DFT results

formula & case & theory & calculated electronic band gap [eV] & experiment \\
\hline
face-centered cubic Ni(111) & 4.0 Å thick film & AM05 & 0.00 & bulk Ni (Fm-3m): band gap 0 eV (a metal, no gap) \\